Computed values

NbAu [Cmme]
functional: r²SCAN
crystal density: 13.63 g/cm3
E$_{compound}$ − E$_{competing}$ phases: 39 meV atom⁻¹
atomisation energy per atom: 5.04 eV/atom
electronic density of states at the Fermi level N(E$_{F}$): 0.64 per eV per atom

HfNb2C3 [P-3m1]
functional: r²SCAN+rVV10
bulk modulus B: 293 GPa

Mg2Ge2As3P [C2]
functional: r²SCAN
crystal density: 3.90 g/cm3
E$_{compound}$ − E$_{competing}$ phases: 12 meV atom⁻¹
atomisation energy per atom: 3.26 eV/atom

Nb$_{8}$ScY$_{7}$O$_{32}$ [C2]
functional: r²SCANh
theoretical bandgap energy: 4.98 eV

Nb$_{2}$SrBa$_{3}$O$_{9}$ [P$\bar{3}$m1]
functional: evGW0 from r²SCAN
minimum direct band gap (evGW0): 5.21 eV

β-bismuth orthotantalate, interstitial Zn (Zn$_{i}$)
functional: r²SCAN, against HSE06's band edges
donor ionisation energy (E$_{C}$ − E$_{D}$): 1.12 eV
depth of the defect's deepest level from the nearer band edge: 1.12 eV

CsLi2Cl3 [Pbcn]
functional: DD-r²SCANH with spin-orbit coupling
minimum direct energy gap less the fundamental gap with the dielectric-dependent hybrid DD-r²SCANH: 0.00 eV

Sn$_{16}$Zn$_{8}$Cd$_{7}$WSb$_{32}$ [P$\bar{4}$]
functional: r²SCAN+rVV10
total magnetic moment per atom: 0.00 μ_B/atom

raspite-type lead tungsten oxide
functional: HSE
theoretical smallest direct gap: 3.95 eV
lab value: optical gap 3.75 eV (6 K, exciton band from reflectance with Kramers-Kronig analysis)

Pd$_{32}$B [Pm$\bar{3}$m], spin-restricted
functional: r²SCAN
theoretical bandgap energy: 0.00 eV

Al$_{2}$MgTe$_{2}$S$_{2}$ [R$\bar{3}$m]
functional: derived from HSE06+D3, and from the study of doping limits (r²SCAN+rVV10, against HSE06's band edges)
Fermi energy range ΔE$_{F}$ between the two doping limits: 1.51 eV

BiScO$_{3}$ (bismuth scandium oxide) [R3c]
functional: r²SCAN+rVV10
atomic volume: 13.5 Å3/atom
lab value: BiScO3 (C2): volume 13.73 Å³/atom (diffraction)